Calculated properties

## Y11CuW12O48 (P1, no. 1)
r2SCAN+U results
cell volume per atom: 12.9 Å³ per atom

## chalcopyrite AgAlS2 (I-42d)
r2SCAN+rVV10 results
calculated density: 3.94 g cm⁻³
signed distance to the hull of all other phases (positive above): -61 meV atom⁻¹
E_coh per atom: 4.17 eV/atom
experiment: density = 3.94 g/cm³ (chalcopyrite)

## Pt2AlGe (Pmc21, no. 26)
DFT (r2SCAN) results
bulk elastic modulus: 166 GPa

## V4Mo3Tc (Pmmm, no. 47), (211) surface
DFT (r2SCAN) results
work function φ: 4.23 eV

## HfInB (P-6m2, no. 187)
r2SCAN+rVV10 results
cell volume per atom: 16.4 Å³ per atom

## LiY3SiS7 (P63, no. 173)
DFT (r2SCAN) results
calculated density: 3.64 g cm⁻³
E_coh per atom: 5.19 eV/atom

## MnFeVSb2(PO4)6 (R3)
r2SCANh results
electronic band gap (r2SCANh hybrid meta-GGA): 1.98 eV
minimum direct gap minus fundamental gap from r2SCANh: 0.58 eV

## Gd16Si8O37 (P1, no. 1)
DFT (r2SCAN) results
remark: the magnetic order is undecided
largest atom-resolved magnetic moment: 6.87 Bohr magnetons
μ_0M_s: 0.20 T
E(lowest non-FM order) − E(FM): -2 meV per magnetic atom

## Ba4Zn5As4O3 (Pmna, no. 53), (310) surface
DFT (r2SCAN) results
E_vac − E_VBM: 4.05 eV

## CuHgZnAlTe4 (I-4, no. 82), (001) surface
r2SCAN+rVV10 results
remark: may be polar
E_surf: 0.53 J/m²

## Heusler Co2NbAl (Fm-3m, no. 225)
DFT (r2SCAN) results
modulus of rigidity: 111 GPa
Young's modulus E: 282 GPa

## GeIrSe (P21/c, no. 14)
DFT (r2SCAN) results
cell volume per atom: 18.1 Å³ per atom

## silver metagermanate (Cmc21, no. 36)
r2SCAN+rVV10 results
cell volume per atom: 14.0 Å³ per atom

## Ni8Al2Si (I4/mmm)
DFT (r2SCAN) results
calculated density: 7.38 g cm⁻³
signed distance to the hull of all other phases (positive above): 52 meV atom⁻¹
E_coh per atom: 4.86 eV/atom
D(EF): 0.32 per eV per atom

## beta-zinc diphosphide
DFT (r2SCAN) results
cell volume per atom: 19.6 Å³ per atom
experiment: ZnP2 (P43212): volume = 19.82 Å³/atom (diffraction)

## pyrite-type SiN2
DFT (r2SCAN) results
theoretical smallest direct band-gap energy Eg,dir: 6.36 eV

## Ti10O19 (C2/m, no. 12), (20-9) surface
DFT (r2SCAN) results
work function φ: 4.22 eV

## TiV3W6Hg2 (P4/nmm, no. 129)
DFT (r2SCAN) results
calculated density: 14.37 g cm⁻³
signed distance to the hull of all other phases (positive above): 42 meV atom⁻¹
E_coh per atom: 5.67 eV/atom
D(EF): 0.50 per eV per atom

## CoNiSi2 (P21, no. 4), dilute As impurity
DFT-PBEsol results
enthalpy of solution of As: 1.19 eV
arsenic solution energy E_sol at saturation: 1.34 eV
relaxation volume of the As solute: 3.8 Å3
enthalpy of solution at saturation relative to that from the pure element: 0.15 eV

## LiGdMg2Mo6O16 (P3m1, no. 156)
r2SCANh results
cell volume per atom: 11.4 Å³ per atom

## Bi2Hf24Zr11Ge11O96 (C2, no. 5)
DFT (r2SCAN) results
ΔEf: -3.21 eV/atom

## MgBeSe2 (I-42d), neutral Mg vacancy
r2SCAN+rVV10 results
vacancy-induced change in total magnetic moment: 0.00 Bohr magnetons

## LaIr2Si2 (I4/mmm, no. 139)
DFT-PBEsol results
cell volume per atom: 17.2 Å³ per atom
experiment: volume = 17.18 Å³/atom (diffraction)

## titanium(IV) carbonate (P-3, no. 147)
HSEsol results
ΔEf: -1.98 eV/atom